| Compound | Symmetry | System | Functional | Mean atomic volume [Å^3/atom] | measured |
|---|---|---|---|---|---|
| 33R-SiC | - | - | DFT (PBE) | 10 | SiC (P3m1): volume 10.34 Å³/atom (diffraction) |
| MnVAs2 | P-3m1 | - | DFT (PBEsol) | 15 | - |
| monoclinic In2AlPAs2 | Cm, no. 8 | - | DFT-LDA | 25 | - |
| orthorhombic Fe3Co2Ni | Cmmm, no. 65 | [010] axis strained uniaxially by -0.5% | DFT (PBE) | 11 | - |
| Pb2SnSe3 | P-3m1 | - | r2SCAN meta-GGA | 29 | - |
| monoclinic Ga7AlN3As5 | Cm, no. 8 | - | DFT (PBEsol) | 18 | - |
| příbramite (CuSbSe2) | Pnma | - | DFT (PBE) | 25 | - |
| RbCrW2O8 | P-3m1 | - | PBE+U | 19 | - |
| Ru6Ir | P-3m1 | +0.8% biaxial strain in the (10-10) plane | GFN1-xTB (tight binding) | 14 | - |
| hexagonal Ir5Ni | P-6m2, no. 187 | - | TPSS | 14 | - |
| MgZn2O3 | Cm | Cm order with 39% unlike pairs | DFT (PBEsol) | 12 | - |
| hexagonal KGeAsF2 | P-6m2, no. 187 | pressure: 1.5 GPa | PET-MAD-S 1.6 (machine-learned potential) | 19 | - |